DFT results

PBE+D3(BJ) gives AuAlTeSe (space group Pmm2, No. 25) a lattice parameter a of 4.053 Å, a lattice constant b of 4.109 Å, a cell length c of 5.694 Å, a D_calc of 7.539 g/cm^3, a mean nearest-neighbour distance of 2.651 Å and a smallest first-neighbour distance of tellurium of 2.738 Å.
PBEsol gives L11 CoPt (-1.5% uniaxial strain along [0001]) a lattice parameter a of 2.673 Å, a cell length c of 12.55 Å, a D_calc of 16.29 g/cm^3, a mean nearest-neighbour distance of 2.599 Å, a smallest first-neighbour distance of platinum of 2.599 Å and a longest Pt–X distance (X = first-shell neighbor) of 2.673 Å. Experimentally, unstrained CoPt (P4/mmm) has a density of 15.7 g/cm³ (permanent-magnet alloy, 76.7 wt% Pt).
PBE predicts that Ge2N2O (space group Cmc21) (+1.2% biaxial strain in the (100) plane) has a lattice parameter a of 9.410 Å, a lattice constant b of 5.920 Å, a cell length c of 5.255 Å, a D_calc of 4.295 g/cm^3, a mean nearest-neighbour distance of 1.819 Å and a smallest first-neighbour distance of oxygen of 1.793 Å. Measurements on Ge2N2O (Cmc21) find a = 9.312, b = 5.755, c = 5.105 Å (time-of-flight neutron diffraction, on the paper's own axes).
r2SCAN predicts that ordered InP0.5As0.5 (space group P3m1, No. 156) has a lattice parameter a of 4.247 Å, a cell length c of 20.81 Å, a D_calc of 5.142 g/cm^3, a mean nearest-neighbour distance of 2.584 Å, a smallest first-neighbour distance of indium of 2.559 Å and a longest In–X distance (X = first-shell neighbor) of 2.641 Å.
PBEsol predicts that InAlO3 (space group R3c, No. 161) has a lattice parameter a of 5.147 Å, a cell length c of 13.34 Å, a D_calc of 6.178 g/cm^3 and a mean nearest-neighbour distance of 1.934 Å.
PBEsol gives Mg3HgSTe3 (space group Pmm2) (-0.5% uniaxial strain along [100]) a lattice parameter a of 4.430 Å, a lattice constant b of 8.956 Å, a cell length c of 6.207 Å, a D_calc of 4.642 g/cm^3, a mean nearest-neighbour distance of 2.627 Å and a smallest first-neighbour distance of sulfur of 2.446 Å.
PBE predicts that ScTaInC (space group P-6m2, No. 187) (P-6m2 order with 33% unlike pairs) has a lattice parameter a of 3.236 Å, a cell length c of 14.87 Å, a D_calc of 8.689 g/cm^3 and a mean nearest-neighbour distance of 2.441 Å.
PBEsol predicts that ordered Cd0.5Hg0.5Te (space group P-4m2, No. 115) has a lattice parameter a of 4.604 Å, a cell length c of 6.495 Å, a D_calc of 6.853 g/cm^3 and a mean nearest-neighbour distance of 2.815 Å.